Computed values

CrMnO4 (Cmmm) by GGA-PBEsol -> largest O–ligand distance in the first coordination shell 1.889 Å
HfZrN2 (C2/m), +3% uniaxial strain along [001] by PET-MAD-S 1.6 (machine-learned potential) -> volume 12.0 A^3/atom
NaSi2 (P4132) by GGA-PBEsol (remark: without LO-TO splitting) -> highest-frequency Γ mode without LO–TO splitting 479 cm^-1
WMo5N6 (C2/m) by PET-MAD-S 1.6 (machine-learned potential) -> bulk elastic modulus 298 GPa
V2O5 (vanadium(V) oxide) (Pmmn), at the lattice parameters of Ta2O5 by r²SCAN -> calculated band gap 1.15 eV; vs measured: unstrained V2O5 (orthorhombic alpha-V2O5, Pmmn): optical gap 2.47 eV (powder, UV-Vis absorption)
B2 CuPd by EAM (force field) -> volume 13.7 A^3/atom; vs measured: volume 13.34 Å³/atom (diffraction)
CSi3 (P3m1), +1% biaxial (0001) strain at constant perpendicular cell length by r2SCAN+rVV10 -> calculated band gap 0.00 eV
Ga2TeSe (P-3m1), ε_biax = -1% in the (0001) plane by PBE+D3(BJ) -> a 3.894 Å, lattice parameter c 16.35 Å, volumetric mass density 5.352 g/cm3, mean distance to the closest neighbouring atom 2.510 Å, minimum distance from Se to its nearest neighbors 2.516 Å, largest Se–ligand distance in the first coordination shell 2.516 Å
Zr3P2S3 (P-62m), uniaxial strain ε = -1% along [0001] by LAK -> density of states within about 0.2 eV of the Fermi energy 0.142 states/eV per atom
Ba2BiTaS6 (Fm-3m) by HSE06@PBE -> calculated smallest direct gap 2.083 eV
In2GaAlSe6 (Cm) by GGA-PBE -> volumetric mass density 5.241 g/cm3, mean distance to the closest neighbouring atom 2.557 Å, a 16.92 Å, lattice parameter b 3.978 Å, lattice parameter c 7.673 Å, β angle of the conventional unit cell 100.9 °
Cs2Ge2Cl3Br3 (Cm) by LDA (remark: doubtful: the gap is so narrow that the bands may be inverted) -> conduction-band effective mass 0.08 m_e
In2Ga2SSe3 (R3m), +0.8% biaxial strain in the (0001) plane by PET-OMAD-S+D3(BJ) (machine-learned potential) -> volume 24.6 A^3/atom
NbZrGe2O8 (I-4m2) by MACE-MPA-0 (machine-learned potential) -> shear modulus (VRH average) 75.47 GPa, E_VRH 199.5 GPa, C11 327.2 GPa, C12 65.67 GPa, C13 130.3 GPa, C33 399.7 GPa
TaNbO5 (Cm), ε_biax = -1.5% in the (001) plane by r²SCAN -> a 8.251 Å, lattice parameter b 6.707 Å, lattice parameter c 5.514 Å, volumetric mass density 4.871 g/cm3, mean distance to the closest neighbouring atom 1.852 Å, minimum distance from Ta to its nearest neighbors 1.825 Å
Cd3HgZnS5 (Cm) by GGA-PBEsol -> lowest zone-centre optic mode frequency (negative when imaginary) 28.82 cm^-1
MgZn3S4 (Pmm2), ε_biax = +1% in the (001) plane by GGA-PBE -> a 3.931 Å, lattice parameter b 7.871 Å, lattice parameter c 5.441 Å, volumetric mass density 3.440 g/cm3, mean distance to the closest neighbouring atom 2.376 Å, minimum distance from Zn to its nearest neighbors 2.358 Å
LiAlH4 (lithium aluminium hydride) (I41/a) by LAK -> conduction-band effective mass 0.57 m_e
h-ZrRuP (P-62m) by r²SCAN (remark: doubtful: it includes the strain energy of another functional's geometry) -> formation energy from the elements -1.19 eV/atom
Ti4C3N (Pm-3m) by PET-OMAD-S (machine-learned potential) -> volume 9.7 A^3/atom
C16 Zr2Rh, ε_biax = -2.25% in the (001) plane by LDA -> density of states within about 0.2 eV of the Fermi energy 1.225 states/eV per atom
ZnO (zinc oxide) (F-43m), ε_biax = -2% in the (111) plane by GGA-PBE -> volume 12.0 A^3/atom; vs measured: unstrained ZnO (P63mc): volume 11.90 Å³/atom (298 K, diffraction)
HgZnTe2 (P3m1), uniaxial strain ε = +0.5% along [0001] by GGA-PBE -> volume 33.5 A^3/atom
SrNi2As2 (I4/mmm), ε_biax = +2% in the (001) plane by GGA-PBEsol -> density of states within about 0.2 eV of the Fermi energy 0.564 states/eV per atom